Formula  Symmetry  Case  measured  Theory  Result
tetragonal P2Zn  -  -  band gap = 2.18 eV (single crystal, 293 K)  HSE06@PBE  calculated Eg 2.2 eV
cubic O3SrTi  Pm-3m, cubic  +1.6% biaxial strain in (001), no Poisson relaxation  unstrained O3SrTi (perovskite, Pm-3m): smallest direct gap = 3.75 eV (ellipsometry)  PW91  calculated minimum direct energy gap 2.113 eV